Calculated properties

AgAuTe<sub>4</sub> (space group P2/c) was studied in HSE06+D3, where its compression modulus equals 46 GPa. When it is measured, the bulk modulus is 41.1 GPa (low-pressure monoclinic P2/c, single crystal, 300 K, high-pressure XRD).

calcium tin oxide (CaSnO<sub>3</sub>) (space group Pnma) was studied in HSE06, corrected for spin-orbit coupling, where its calculated VBM–CBM gap equals 4.23 eV. Experiment gives CaSnO3 (Pnma) an optical gap of 4.44 eV (perovskite).